Calculated properties

Ruddlesden–Popper Ba3O7Zr2 by DFT (PBEsol) -> volume per atom 15.8 Å³ per atom
AsF6Rb in R-3 by DFT (PBE) (remark: doubtful) -> lattice constant a 5.733 angstrom, c lattice constant 15.71 angstrom
scandium aluminum nitride (ScAlN2) in Pm by HSEsol -> calculated lowest direct bandgap 1.801 eV
Mn-Fe-Au-Al compound MnFeAuAl in F-43m by revPBE -> magnetic moment per atom 1.23 μ_B/atom
silver copper oxide (AgCu3O2) in R-3m by DFT (PBEsol) (remark: without LO-TO splitting) -> highest-frequency Γ mode without LO–TO splitting 626 cm⁻¹
chromium zinc telluride (CrZnTe2) in R-3m by DFT (PBE) (remark: not the ground state) -> volume per atom 24.2 Å³ per atom
CsPbIBr2 in P4/mmm by DFT (PBE) -> calculated band-gap energy 1.55 eV
Ba2RuSnO6 in Fm-3m by MACE-MPA-0 (machine-learned potential) -> volume per atom 14.2 Å³ per atom
AlAs4In5N2 in Pmm2 by SevenNet-l3i5 (machine-learned potential) -> bulk modulus 58 GPa
hafnium tin oxide (Hf3SnO8) in P-43m by DFT (PBE) -> lowest optical phonon frequency at Γ (imaginary shown as negative) 105.4 cm⁻¹, mean electronic dielectric constant ε∞ 5.105, polarization-averaged long-wavelength refractive index 2.260, Δn (ne − no) 0.000
STeW in R3m by vdW-DF-cx -> volume per atom 21.3 Å³ per atom
Mg2TiSiO6 in R3, -0.8% biaxial strain in the (10-10) plane by DFT-LDA -> hole effective mass (harmonic mean over directions) 1.652 mₑ
cobalt sulfide (Co3S4) in Fd-3m by DFT (PBE) -> volume per atom 14.3 Å³ per atom [observed: volume = 14.84 Å³/atom (diffraction)]
thenardite (Na2O4S), under biaxial strain of +3% in the (001) plane by DFT (r2SCAN) -> volume per atom 13.0 Å³ per atom [observed: unstrained Na2O4S (Fddd): volume = 12.67 Å³/atom (diffraction)]
V2Mo2O11 in R-3m, -0.5% uniaxial strain along [0001] by PBE+D3(BJ) -> lattice constant a 5.432 angstrom, c lattice constant 24.72 angstrom, D_calc 3.705 g/cm^3, average distance from each atom to its closest neighbor 1.774 angstrom, shortest V–X distance (X in the first shell) 1.805 angstrom, distance from vanadium to the furthest atom in its first coordination sphere 1.928 angstrom
lanthanum lead tin sulfide (La2PbSnS6) in I4/m by DFT (PBE) -> volume per atom 26.1 Å³ per atom
AuGe2SbTe5 in P3m1, under biaxial strain of +1% in the (0001) plane by DFT (PBE) -> volume per atom 28.2 Å³ per atom
beta-CSi, (001) biaxial strain, ε∥ = +1%, ε⊥ = 0 by HSE06@PBE -> calculated lowest direct bandgap 5.723 eV [observed: unstrained CSi (3C, F-43m): smallest direct gap = 6.0 eV (298 K)]
tungsten molybdenum sulfide (WMoS4) in R3m by vdW-DF -> calculated band-gap energy 0.85 eV [observed: Mo0.5W0.5S2 (R3m): band gap = 2.2 eV (nanostructure, 1 layer, 295 K, scanning tunnelling spectroscopy)]
SrHgPBr in Pmm2, +2% uniaxial strain along [010] by HSE06@PBE -> calculated lowest direct bandgap 1.466 eV
hafnium zirconium titanium oxide (HfZrTi2O8) in Cm, -2% [010] uniaxial strain by DFT (r2SCAN) -> static dielectric constant ε0 18.2
In2GeSiO7 in Cm by SevenNet-l3i5 (machine-learned potential) (remark: without LO-TO splitting) -> highest-frequency Γ mode without LO–TO splitting 1031 cm⁻¹
Ge2Sc2Te5 in P-3m1 by rev-vdW-DF2 -> volume per atom 28.5 Å³ per atom
manganese zirconium titanium oxide (Mn2ZrTiO6) in R3, under biaxial strain of +1.5% in the (0001) plane by revPBE -> magnetic moment per atom 0.00 μ_B/atom
GeSc2Se4, 2D form, -0.75% in-plane biaxial strain by vdW-DF-C09 (remark: doubtful) -> EA 4.99 eV
barium calcium magnesium arsenide (BaCaMg4As4) in P2/m, (001) biaxial strain, ε∥ = -2.4%, ε⊥ = 0 by DFT (PBEsol) -> average distance from each atom to its closest neighbor 2.717 angstrom, shortest Ba–X distance (X in the first shell) 3.166 angstrom, distance from barium to the furthest atom in its first coordination sphere 3.172 angstrom
ScPb2SbO6 in Imm2 by DFT-LDA -> volume per atom 13.3 Å³ per atom
yttrium indium nitride (YInN2) in P3m1 by DFT-LDA -> volume per atom 16.1 Å³ per atom
Gd-Cu-Pb compound GdCuPb in P63/mmc by PET-OMat-S (machine-learned potential) -> formation energy from the elements -0.36 eV per atom
Fe in Fm-3m by PET-MAD-S 1.6 (machine-learned potential) -> G_Hill 150.2 GPa, E_Hill 374.5 GPa, elastic stiffness constant C11 370.6 GPa, elastic stiffness constant C12 184.9 GPa, elastic stiffness constant C44 207.2 GPa, VRH Poisson's ratio 0.247 [observed: Fe (Im-3m): shear modulus = 81.4 GPa (293 K); Fe (bcc, Im-3m): Young's modulus = 200 GPa (298 K), Poisson's ratio = 0.291]
BrCl3Na4 in Pm-3m, under biaxial strain of +4.5% in the (001) plane by DFT (PBE) -> volume per atom 25.8 Å³ per atom
Li-In compound LiIn3 in Pm-3m by PET-OMat-S (machine-learned potential) -> volume per atom 24.0 Å³ per atom